First-principles data

Crystal; Space group; System; Method; Remark; Result; experimental value
Ag2Al8Cu3; Cmmm; substitutional platinum impurity at the silver site (Pt(Ag)), 1 out of 4; SCAN+rVV10; -; electronic DOS in a window of about ±0.4 eV centered on the Fermi energy 0.252 states/eV per atom; -
AsP; C2/m; 2D sheet, number of layers: 3; HSE06+D3(BJ); -; computed band gap 1.0 eV; bulk P0.5As0.5 (alloy, Cmce): band gap = 0.26 eV (absorption edge from polarised infrared reflection)
2H-Si; -; cadmium on a lattice site (Cd(Si)), 1 out of 48; DFT-r2SCAN; -; substitutional energy 2.4 eV; -
ordered Sc0.5Al0.5N; C2/m; substitutional tin impurity at the aluminum site (Sn(Al)) (site 3 of 3), 1 out of 8; DFT-PBEsol; -; substitutional energy 3.9 eV; -
CoFeIrTi3; I4/mmm; -; DFT-r2SCAN; -; average volume per atom 14 A^3/atom; -
SrCaNI; R-3m; (11-20) surface, 7.7 Å film; DFT-HSE06; -; ionization potential 4.0 eV; -
AgInP2Se6; P-31c; 2D sheet, number of layers: 4; r2SCAN+D3(BJ); -; cleavage energy 0.3 J/m^2; -
GaInTe3; C2; (100) face, 19.1 Å thick film; DFT-HSE06; doubtful: the cell's symmetry or starting geometry may have kept it from a lower structure; ionization potential 5.6 eV; -
AgBiLa2; P4/mmm; substitutional cadmium impurity at the silver site (Cd(Ag)), 1 out of 8; DFT-r2SCAN; -; electronic DOS in a window of about ±0.4 eV centered on the Fermi energy 0.840 states/eV per atom; -
Au6Zn8Sn; R-3; neutral N interstitial, 30-atom cell, from the pure elements; PET-OMAD-S (machine-learned potential); -; formation energy 1.4 eV; -
Rh2Si; Pnma; substitutional gallium impurity at the silicon site (Ga(Si)), 1 out of 8; DFT-r2SCAN; -; "lattice parameter along the a axis 5.415 Å; unit-cell parameter b 3.941 Å; c-axis length 7.423 Å; ⟨d⟩ from the doped site to its 10 NNs 2.617 Å; relative change in mean atomic volume 0.447 %"; -
Bi4GeSnTe8; -; substitutional antimony impurity at the bismuth site (Sb(Bi)) (site 1 of 2) in a sheet, dopant: Sb, 25%; N12-SX; -; electron affinity χ 4.0 eV; -
Ga5In3S4Se4; P3m1; substitutional bismuth impurity at the selenium site (Bi(Se)) (site 4 of 4), 1 out of 12; rVV10; -; computed energy of the lowest unoccupied state relative to the highest occupied state 0.000 eV; -
GaAl7P4As4; P1; neutral P vacancy (site 4 of 4), 32-atom cell; DFT (LDA); doubtful; "net μ_spin per cell 0.292 Bohr magnetons; maximum spin magnetic moment on a single atom 0.031 Bohr magnetons"; -
BiGeSc4Te2; P2/m; -; DFT-r2SCAN; -; average distance d_avg from Sc to the 6 nearest atoms 2.925 Å; -
Li6S2Se; I4/mmm; (101) face, 15.8 Å thick film; DFT-HSE06; -; computed band gap 4.3 eV; -
NOSc2; R-3m; substitutional tungsten impurity at the scandium site (W(Sc)), 1 out of 26; r2SCAN-L; doubtful: it includes the strain energy of another functional's geometry; substitutional energy 4.5 eV; -
Au3Mn; P6_3/mmc; (0001) face, 11.7 Å thick film; DFT-HSE06; "not the ground state; doubtful: it includes the strain energy of another functional's geometry"; surface energy γ 0.8 J/m^2; -
Fe4NiPd3; C2/m; -; DFT-r2SCAN; -; "lattice parameter along the a axis 17.34 Å; unit-cell parameter b 2.747 Å; c-axis length 4.425 Å; ρ_calc 9.510 g/cc; mean NN distance 2.545 Å; conventional unit cell angle β 94.96 deg"; -
NbPt6Ni2; -; (100) film, about 11 Å thick (on the ordered crystal's own axes); optB88-vdW; -; electronic DOS in a window of about ±0.2 eV centered on the Fermi energy 0.903 states/eV per atom; -
SrPtH4; Immm; neutral Pt vacancy, 36-atom cell; DFT-PBEsol; -; "computed largest energy gap near the Fermi level 1.812 eV; computed energy of the lowest unoccupied state relative to the highest occupied state 0.000 eV"; -
Heusler Ni2SnU; -; (110) face, 4.5 Å thick film; DFT (LDA); -; vacuum work function 3.8 eV; -
zircon-type ScVO4; I41/amd; Ge substituting for O, 1 in 24; PBEsol+DMFT; -; "largest screened d-shell local moment in the paramagnetic phase 1.009 Bohr magnetons; highest instantaneous on-site magnetic moment of the d electrons 1.691 Bohr magnetons"; -
rutile O2V; P4_2/mnm; -; HSEsol; -; computed band gap 0.0 eV; O2V (monoclinic M1, P21/c): band gap = 0.7 eV (approximate, insulating phase below 68 C)
wurtzite-stannite Cu2Se4SiZn; -; substitutional gold impurity at the copper site (Au(Cu)), 1 out of 8; DD-PBE0; -; "computed largest energy gap near the Fermi level 1.303 eV; computed energy of the lowest unoccupied state relative to the highest occupied state 1.303 eV"; undoped Cu2Se4SiZn (wurtz-stannite, Pmn21): band gap = 2.2 eV (300 K, indirect)
Ga2BP3; Cm; (010) surface, 5.4 Å film; DFT (LDA); doubtful: it includes the strain energy of another functional's geometry; surface energy γ 1.1 J/m^2; -
AuCs3O; P6_3/mmc; (10-10) face, 6.7 Å thick film; DFT-PBEsol; -; computed band gap 1.6 eV; -
Mg2LaZn2; I4/mmm; (100) surface, 8.6 Å film; DFT-HSE06; -; electronic DOS in a window of about ±0.2 eV centered on the Fermi energy 0.619 states/eV per atom; -
tau-AlMn; -; substitutional iridium impurity at the manganese site (Ir(Mn)), 1 out of 16; DFT-PBEsol; -; substitutional energy -1.0 eV; -
TiWSi; Pnma; Nb substituting for Ti, 1 in 8; DFT-r2SCAN; -; electronic DOS in a window of about ±0.4 eV centered on the Fermi energy 0.457 states/eV per atom; -
Ca5Pd2; P-1; Ta substituting for Ca (4-fold site), 1 in 20; DFT-r2SCAN; -; "lattice parameter along the a axis 6.624 Å; unit-cell parameter b 7.595 Å; c-axis length 8.915 Å; ⟨d⟩ from the doped site to its 4 NNs 2.614 Å; relative change in mean atomic volume -2.169 %"; -
VGa3; I4/mmm; (100) surface, 3.7 Å film; DFT-PBEsol; doubtful; spin polarization ratio near the Fermi energy 7.98 %; -